DFT results

PBEsol predicts that ordered Ta0.25Nb0.75Se2 [P2/m] (uniaxially strained by -1.5% along [100]) has an electronic density of states near the Fermi level (within about 0.4 eV) of 0.648 states/eV per atom.
r2SCAN gives ordered PbSnTe0.5S0.5Se [P4/mmm] (+1.5% (100) biaxial strain) a computed VBM–CBM gap of 0.0 eV.
PET-OMAD-S (machine-learned potential) gives 8H-SiC (uniaxially strained by -4.5% along [0001]) a cell volume per atom of 10 Å^3/atom. In experiments on unstrained SiC (8-layer polytype, P63mc), the volume is 10.34 Å³/atom (diffraction).
r2SCAN predicts that Ni3PtSi4 [Pm] has a lattice parameter a of 5.235 Å, a cell parameter along the b axis of 3.401 Å, a unit-cell parameter c of 5.719 Å, a ρ of 7.884 g/cc, an avg. NN distance r_NN of 2.301 Å and a conventional unit-cell parameter β of 90.21 °.
PBE gives Al4CrLa [Pmma] a cell volume per atom of 19 Å^3/atom.
PBE predicts that Al6In3Fe2Ca [P6/mmm] has a computed k-mesh bandgap (can be wider than the actual bandgap, values under 0.1 eV given as 0) of 0.00 eV.
MACE-MPA-0+D3(BJ) (machine-learned potential) predicts that ordered Ga0.5Al0.5N [P3m1] (-0.75% (0001) biaxial strain) has an E_strain of 1.667 meV/atom and a mean biaxial stress (tension positive) of -3.326 GPa.
PBE gives WZrO2 [P-6] a formation enthalpy of -1.4 eV atom⁻¹.
PBE predicts that cubic ZrO2 has a frequency of the lowest Γ-point optical mode (negative values denote imaginary frequencies) of 216.6 cm⁻¹.
PBE+D3(BJ) predicts that WNbS4 [Cm] (-1.2% (100) biaxial strain) has an electronic density of states near the Fermi level (within about 0.2 eV) of 0.466 states/eV per atom, an E_strain of 4.672 meV/atom and a mean biaxial stress (tension positive) of -3.306 GPa.
PBEsol gives SnGa [P63/mmc] an electronic density of states near the Fermi level (within about 0.2 eV) of 0.439 states/eV per atom and an average band velocity magnitude at E_F of 10.78 10⁵ m/s.
LDA gives GeSi2O6 [C2] (uniaxially strained by +2.4% along [001]) (remark: doubtful) a hole effective mass (harmonic mean over directions) of 3.863 m_e.